Simulation summary

According to r²SCAN+U, the V_O^{0} defect in MnNiO6Si2 [P21/c] (O-rich conditions) has a formation energy E_f of 5.78 eV.
According to r2SCAN meta-GGA, Ba5Nb3O13 [P63/m] has a net magnetization of 0.00 Bohr magnetons per atom.
In the lab, O3Y2 (Ia-3) shows a band gap of 5.6 eV (approximate value). According to r2SCAN meta-GGA, A-type O3Y2 [P-3m1] (NM calculation) has a theoretical E_gap of 4.69 eV.
According to r²SCAN+rVV10, Ca2Cl5Li [P-1] has a net magnetization of 0.00 Bohr magnetons per atom.
At the HSE06 hybrid DFT level, CuIn2PS2 [I-4m2] shows a theoretical lowest direct bandgap of 1.04 eV, a theoretical E_gap with SO coupling of 1.04 eV, a density of 4.69 g/cm^3 and an energy above the lowest-energy combination of other phases of 15 meV per atom.
According to r2SCAN meta-GGA, the (001) surface plane of Au2Cu6Pd4Y [Cm] has a γ_surf of 1.47 J/m2.
According to r²SCAN+rVV10, the (011) surface plane of C4TeY4 [P-1] has a γ_surf of 0.88 J/m2.
According to r2SCAN meta-GGA, CaHgCdF6 [P-6] has a r2SCAN electronic dielectric constant of 3.00.
According to the study of a defect (r²SCAN+rVV10, against HSE06's band edges), the P_S defect in Al4As6Cl2Mg3S8 [P-3m1] has a defect formation enthalpy at mid-gap EF under the growth conditions most favourable to the defect of 0.46 eV.
At the r²SCAN+U level, Ca3O12V5 [R-3c] shows a ΔEf of -2.85 eV per atom.
According to HSE06 hybrid DFT, Tl2Ta4O11 [C2/c] has a theoretical lowest direct bandgap of 3.38 eV, a theoretical E_gap with SO coupling of 3.11 eV, a density of 10.07 g/cm^3 and an energy above the lowest-energy combination of other phases of 25 meV per atom.
Experiment gives KNbSe2 (P63/mmc) a volume of 22.34 Å³/atom (diffraction). According to r²SCAN+rVV10, KNbSe2 [P21/m] has a V/N of 23.0 Å^3/atom.
At the r2SCAN meta-GGA level, PrO(NO3) [P-62c] shows a density of 4.82 g/cm^3 and an energy above the lowest-energy combination of other phases of 42 meV per atom.
At the r²SCAN+rVV10 level, CuGa3Se5 [C222] shows a V/N of 23.2 Å^3/atom.
At the r2SCAN meta-GGA level, the (100) surface plane of B2 ReTi shows a γ_surf of 2.97 J/m2.
According to r2SCAN meta-GGA, the (100) surface plane of O12Sr7Ta2 [P2/c] has an Ead (intact CH4, r2SCAN) of -0.24 eV.
At the HSE06 hybrid DFT level, ordered In1.5Al0.5S3 [I41/amd] shows a theoretical E_gap of 2.33 eV.
According to r2SCAN meta-GGA, IrOsTaZn [F-43m] has a ΔEf of -0.46 eV per atom.
At the r²SCAN+rVV10 level, CdAlSbTe [Pmn21] shows a net magnetization of 0.00 Bohr magnetons per atom.
According to r2SCAN meta-GGA, Bi2Pd [Pnnm] has a bulk modulus of 77 GPa.
At the r²SCANh level, BiO40ReTa7V7 [P1] shows a theoretical E_gap of 3.43 eV.
At the HSE06 hybrid DFT level, GeSi2 [P-6m2] shows a theoretical lowest direct bandgap of 1.02 eV and a theoretical E_gap with SO coupling of 0.50 eV.
At the r²SCAN+rVV10 level, CdO7Rb2Zn5 [Pmn21] shows a V/N of 13.8 Å^3/atom.
At the r2SCAN meta-GGA level, AlNi2Si [P21] shows a shear modulus of elasticity of 79 GPa and a Young's modulus of 209 GPa.
At the r2SCAN meta-GGA level, AuHgMn [P4mm] shows a V/N of 18.6 Å^3/atom.
At the r2SCAN meta-GGA level, Fe7Pt24 [Pm-3m] shows a V/N of 15.0 Å^3/atom.
According to r2SCAN meta-GGA, OsP4Si2 [Cc] has a ΔEf of -0.40 eV per atom.
At the r2SCAN meta-GGA level, Dy6Ni16Al7 [Fm-3m] (remark: 4f moments left out) shows a max. atomic moment of 0.05 μB, a magnetization of 0.03 T, a magnitude of the spin polarisation P at the Fermi energy of 2 % and an energy by which FM order is favored over the best competing order of 8.6 meV per magnetic atom.
At the r2SCAN meta-GGA level, Ge10Si9W10 [Amm2] shows a bulk modulus of 200 GPa.
According to r2SCAN meta-GGA, MgHfN2 [P3m1] has a shear modulus of elasticity of 76 GPa and a Young's modulus of 199 GPa.
Experiment gives Ga2S3 (Cc) a band gap of 3.2 eV. At the r²SCAN+rVV10 level, Ga2S3 [Cmc21] shows a theoretical E_gap of 2.85 eV.
At the r2SCAN meta-GGA level, Al2LiPd [Fm-3m] shows a bulk modulus of 115 GPa.